Calculated properties

We ran GGA-PBEsol on Br_Te (7-fold site) in Rh3Te2 (space group Cmcm) (x_Br = 25%) and found that its per-atom volume change ΔV/V_0 is -1.310 %.
We ran MACE-MPA-0 (machine-learned potential) on MnNbAs2 (space group P-3m1) and found that its Voigt–Reuss–Hill shear modulus is 60.34 GPa, its Hill-averaged Young's modulus is 145.1 GPa, its elastic stiffness c11 is 117.8 GPa, its elastic stiffness c12 is 27.19 GPa, its elastic stiffness c13 is 86.76 GPa and its elastic stiffness c33 is 191.9 GPa.
When neutral H_i in ordered Ga0.6Al0.4P0.4As0.6 (space group R3m) (relative to the pure elements, supercell of 30 atoms) is calculated with SevenNet-0 (machine-learned potential), the E_form is 0.74 eV.
We ran HSE06@PBE on the (010) surface of InI (space group Cmcm) (12.4 Å film) and found that its theoretical direct gap E_g,dir is 2.253 eV.
We ran PBE0@PBE on ordered Cd0.5Hg0.5CaS2 (space group P3m1) and found that its theoretical largest eigenvalue gap in the neighborhood of the Fermi level is 2.414 eV and its theoretical highest occupied to lowest unoccupied eigenvalue gap is 2.414 eV.
When PtPdGe2 (space group P21) is calculated with r²SCAN, the density of states within about 0.4 eV of the Fermi energy is 0.309 states/eV per atom.
When CaF2-type NiSi2 (111) (film 6.2 angstroms in thickness) is calculated with LDA, the average nearest-neighbor distance is 2.294 Å, the z_max − z_min of the slab's atomic positions is 4.372 Å and the closest atom–atom distance is 2.293 Å.
When GeSi3 (space group C2/m) is calculated with revTPSS, the theoretical largest eigenvalue gap in the neighborhood of the Fermi level is 0.491 eV and the theoretical highest occupied to lowest unoccupied eigenvalue gap is 0.491 eV.
We ran PBEsol+D3 on ordered Cd0.5Zn0.5S0.75Te0.25 (11-20) (space group P3m1) (film 4.0 angstroms in thickness) (remark: doubtful: it includes the strain energy of another functional's geometry) and found that its surface energy γ is 0.46 J/m^2.
We ran GGA-PBE on vacancy-ordered double perovskite Cs2HfCl6 (111) (film 11.9 angstroms in thickness) and found that its theoretical band gap is 4.30 eV. As measured, bulk Cs2HfCl6 (Fm-3m) has an optical gap of 5.6 eV (powder, photoluminescence excitation maximum of the intrinsic 375 nm emission).
We ran r²SCAN+SOC on SrAlGe (space group P-6m2) and found that its density of states within about 0.2 eV of the Fermi energy is 0.388 states/eV per atom and its average Fermi velocity is 6.175 10⁵ m/s.
We ran LDA on KInTe2 (space group I4/mcm) and found that its theoretical band gap is 0.87 eV.
We ran GGA-PBEsol on GeHfSiO6 (space group P2) and found that its mean interatomic distance between silicon and its 4 nearest neighbouring atoms is 1.633 Å and its mean interatomic distance between hafnium and its 4 nearest neighbouring atoms is 1.938 Å.
We ran PET-OMAD-S+D3(BJ) (machine-learned potential) on AsPI6 (space group R3) and found that its Voigt–Reuss–Hill shear modulus is 13.86 GPa, its Hill-averaged Young's modulus is 34.30 GPa, its highest zone-center phonon frequency of the computed cell is 254.8 cm-1, its enthalpy of mixing ΔH_mix from the R-3 end members PI3 and AsI3 is 2.277 meV per atom and its Poisson's ratio (Hill) is 0.238.
When a neutral P vacancy in AlIn3P4 (space group P-43m) (32-atom cell, from the pure elements) is calculated with r²SCAN, the E_form is 3.37 eV.
We ran rVV10 on an ultrathin sheet of Ge2NBr (space group Pmn2_1) (number of layers: 1) and found that its cleavage energy is 0.33 J/m^2.
We ran r²SCAN on ZrTi2N3 (010) (space group Immm) (film 8.8 angstroms in thickness) and found that its density of states within about 0.2 eV of the Fermi energy is 0.459 states/eV per atom.
When ordered LiTa0.5Nb0.5O3 (space group R3) is calculated with r²SCAN (remark: doubtful: it includes the strain energy of another functional's geometry), the heat of formation is -2.92 eV/atom.
We ran LDA on Si4C (100) (space group I-4m2) (film 3.5 angstroms in thickness) and found that its EA is 4.55 eV.
We ran r²SCAN on LaPd2Sb2 (100) (space group P4/nmm) (film 4.6 angstroms in thickness) and found that its surface energy γ is 0.70 J/m^2.
We ran LDA on PbSO3 (space group P2_1/m) and found that its theoretical direct gap E_g,dir is 3.167 eV.
We ran GGA-PBE on Na2CdPb (110) (space group F-43m) (film 8.0 angstroms in thickness) and found that its surface energy γ is 0.35 J/m^2.
We ran HSE on Mo2WSe3Te3 (space group Cm) (remark: doubtful: it includes the strain energy of another functional's geometry) and found that its enthalpy of mixing ΔH_mix from the R3m end members MoSeTe and WSeTe is -2.189 meV per atom.
When Rb2LiRhCl6 (space group P-3m1) is calculated with GGA-PBEsol, the unit-cell edge length a is 6.896 Å, the unit cell dimension c is 6.015 Å, the mass per unit volume is 3.308 g/cm³, the average nearest-neighbor distance is 2.570 Å and the closest atom–atom distance is 2.343 Å.